DFT results

rhombohedral ordered GeS0.2Se0.8 (space group #166)
functional: PET-OMat-S (machine-learned potential)
average volume per atom: 22.2 A^3/atom

CdSn2MgO4 (space group P4mm)
functional: rev-vdW-DF2
E_f: -1.46 eV/atom

tetragonal CdAlGaTe4 (space group #82)
functional: SevenNet-l3i5 (machine-learned potential)
remark: without LO-TO splitting
highest phonon wavenumber at q = 0 (without LO–TO splitting): 303 cm-1

Sr2RuZrO6 (space group I4/m)
functional: DFT (PBEsol)
E_f: -2.67 eV/atom

monoclinic ordered Ta0.25Nb0.75Si0.75Ge0.25 (space group #6)
functional: PET-MAD-S 1.6 (machine-learned potential)
remark: without LO-TO splitting
highest phonon wavenumber at q = 0 (without LO–TO splitting): 427 cm-1

GeCO4 (space group P4/nbm)
functional: DFT (PBE)
E_f: -0.62 eV/atom

tetragonal ZrSiO4 (space group #125)
functional: r2SCAN meta-GGA
remark: doubtful
electron effective mass m*: 2.07 mₑ

rhombohedral BiAs (space group #160)
functional: rVV10
average volume per atom: 30.0 A^3/atom

CdI2-type SnSe2
functional: r2SCAN meta-GGA
calculated smallest valence-to-conduction band gap at the same k-point: 1.210 eV
experimental value: smallest direct gap 1.62 eV (CdI2 type, single crystal, 300 K, forbidden direct transitions, optical absorption edge)

rhombohedral ordered Cd0.5Zn0.5S (space group #160)
functional: HSE06@PBE
calculated band gap E_g: 2.23 eV

orthorhombic Mg3SSe2 (space group #44)
functional: DFT-LDA
direction-averaged hole mass m_h (harmonic mean): 0.904 mₑ
Voigt–Reuss–Hill shear modulus: 17.51 GPa
polycrystalline Young's modulus (Hill): 47.22 GPa
Poisson's ratio (Voigt–Reuss–Hill average): 0.349
speed of sound (longitudinal, polycrystalline): 5.058 km s⁻¹

orthorhombic GeSi2O6 (space group #21), -1% biaxial strain in the (100) plane
functional: DFT (PBEsol)
strain energy: 1.608 meV atom⁻¹
mean in-plane stress (negative in compression): -1.585 GPa

orthorhombic ordered Si0.5Ge0.5 (space group #51), -2.4% uniaxial strain along [001], other dimensions held
functional: DFT (PBEsol)
strain energy: 5.377 meV atom⁻¹
longitudinal stress in uniaxial tension (+) or compression (−): -3.327 GPa

WMoSe4, sheet, +1.2% uniaxial strain in its plane, at right angles to a shortest lattice vector
functional: DFT (PBEsol)
ionization potential: 5.28 eV

tetragonal ordered Mg0.2Zn0.8O (space group #119), at 5 GPa
functional: SCAN
direction-averaged hole mass m_h (harmonic mean): 0.774 mₑ

tetragonal PdZrP2 (space group #129)
functional: DFT (PBE)
average volume per atom: 16.1 A^3/atom

orthorhombic Na12Au2CuAgO8 (space group #38)
functional: DFT (PBEsol)
calculated smallest valence-to-conduction band gap at the same k-point: 1.409 eV

IrV3O6 (space group R3m), -3% biaxial strain in the (0001) plane
functional: DFT (PBE)
perpendicular strain ε_⊥ along the (0001) normal: 7.148 %

orthorhombic GaAl2Sb2As (space group #44), +1.5% biaxial strain in the (001) plane
functional: HSE06@PBE
calculated band gap E_g: 1.06 eV

cubic perovskite KNiF3 (space group Pm-3m), +1.5% biaxial strain in the (001) plane
functional: PBEsol+U
remark: not the ground state
average volume per atom: 13.1 A^3/atom

tetragonal ordered ZnS0.25Se0.75 (space group #123)
functional: DFT-LDA
calculated band gap E_g: 0.00 eV

L12 VIr3, on the lattice of TaIr3
functional: DFT (PBEsol)
near-Fermi-level density of states (DOS, window half-width ≈ 0.2 eV): 0.609 states/eV per atom
average Fermi velocity: 4.378 10⁵ m/s
Voigt–Reuss–Hill shear modulus: 188.3 GPa
polycrystalline Young's modulus (Hill): 451.1 GPa
C11: 441.2 GPa
C12: 152.8 GPa

rhombohedral PtNi2TeO6 (space group #146), -1.6% uniaxial strain along [11-20]
functional: DFT (PBE)
calculated band gap E_g: 0.38 eV

rock-salt CdTe
functional: AM05
remark: without LO-TO splitting
highest phonon wavenumber at q = 0 (without LO–TO splitting): 83 cm-1
experimental value: CdTe (F-43m): highest zone-centre phonon 141 cm⁻¹ (Raman scattering)

rhombohedral RuCo4Si10 (space group #166)
functional: PET-OMat-S (machine-learned potential)
incompressibility: 162 GPa

3R-InSe
functional: RPBE+D3
E_f: -0.57 eV/atom
experimental value: formation enthalpy -118 kJ/mol (at 298 K)

MoW2O9 (space group Cmmm), +3% uniaxial strain along [001]
functional: r2SCAN meta-GGA
lattice parameter a: 7.368 Å
lattice parameter b: 12.75 Å
unit-cell parameter c: 3.909 Å
ρ: 5.497 g/cm3
mean nearest-neighbour (NN) spacing: 1.910 Å
shortest Mo nearest-neighbour distance: 1.894 Å

Ge2BiSbTe5 (space group R3m)
functional: r2SCAN+rVV10
remark: doubtful: it includes the strain energy of another functional's geometry
E_f: -0.11 eV/atom

monoclinic ordered Zr0.25Ti0.75Si (space group #6), +2.25% shear strain between [001] and [010]
functional: rSCAN
near-Fermi-level density of states (DOS, window half-width ≈ 0.2 eV): 0.286 states/eV per atom

tetragonal SrMn2BiO6 (space group #107), -1.2% uniaxial strain along [100]
functional: r2SCAN meta-GGA
near-Fermi-level density of states (DOS, window half-width ≈ 0.2 eV): 0.111 states/eV per atom
spin polarization around the Fermi energy: 100 %
maximum site-projected spin moment: 2.955 μB
strain energy: 1.217 meV atom⁻¹
longitudinal stress in uniaxial tension (+) or compression (−): -2.996 GPa

rhombohedral ordered CoGe0.25Si0.75 (space group #146)
functional: DFT (PBE)
average volume per atom: 11.3 A^3/atom

ZrSnSe4, sheet, +6% biaxial strain in its plane
functional: PBE+rVV10L
electron work function: 6.17 eV